Computed values

| crystal | space group | system | theory | volume [Å³ per atom] | expt. |
|---|---|---|---|---|---|
| silver zinc tin sulfide | I-42m | at 3 GPa | DFT (PBEsol) | 21 | - |
| La2Ni2SnSiAs2 | P4mm | - | AM05 | 21 | - |
| Zr2NbSi2 | P4/mbm | -3.6% uniaxial strain along [110] | MACE-MPA-0 (machine-learned potential) | 17 | - |
| ZrSnSSe3 | Cm | +1.6% biaxial strain in the (100) plane | rVV10 | 26 | - |
| RuIrNi4Al2C | P4/mmm | +2.4% uniaxial strain along [110] | DFT (r2SCAN) | 12 | - |
| lead(IV) oxide | I41/amd | - | HSEsol | 15 | PbO2 (P42/mnm): volume = 13.88 Å³/atom (diffraction) |
| W4S3Se5 | Pm | -1.6% biaxial strain in the (001) plane | rev-vdW-DF2 | 19 | - |
| NaAuSe | P63/mmc | - | DFT (PBEsol) | 23 | - |
| L12 ZrIr3 | Pm-3m | at 2 GPa | PET-OMAD-S (machine-learned potential) | 15 | ZrIr3 (Pm-3m) at ambient pressure: volume = 15.33 Å³/atom (diffraction) |
| Pb5SnS5Se | Pm | +2% uniaxial strain along [100] | PET-MAD-S 1.6 (machine-learned potential) | 27 | - |
| zinc metatitanate | I4/mcm | - | rigid-ion Morse (force field) | 11 | - |
| SrAuZnAs2 | I-4m2 | - | PET-MAD-S 1.6 (machine-learned potential) | 22 | - |
| Co3N | P6322 | spins alternating (0001) planes | DFT (r2SCAN) | 10 | - |
| delta′-dititanium nitride | - | +1.5% biaxial strain in the (110) plane | DFT (r2SCAN) | 13 | unstrained Ti2N (I41/amd): volume = 12.58 Å³/atom (diffraction) |
| Co | P4132 | -3% biaxial strain in the (110) plane | DFT (r2SCAN) | 11 | unstrained Co (Fm-3m): volume = 11.13 Å³/atom (291 K, diffraction) |
| LuFeGe2 | Cmcm | - | DFT (r2SCAN) | 17 | - |